LaNiGe (I41md): theory against experiment

Lattice constant c
- calculated, r2SCAN: 14.25 Å
- expt.: 14.403 Å (single crystal, single-crystal X-ray diffraction)

Lattice constant a
- calculated, r2SCAN: 4.215 Å
- expt.: 4.208 Å (single crystal, single-crystal X-ray diffraction)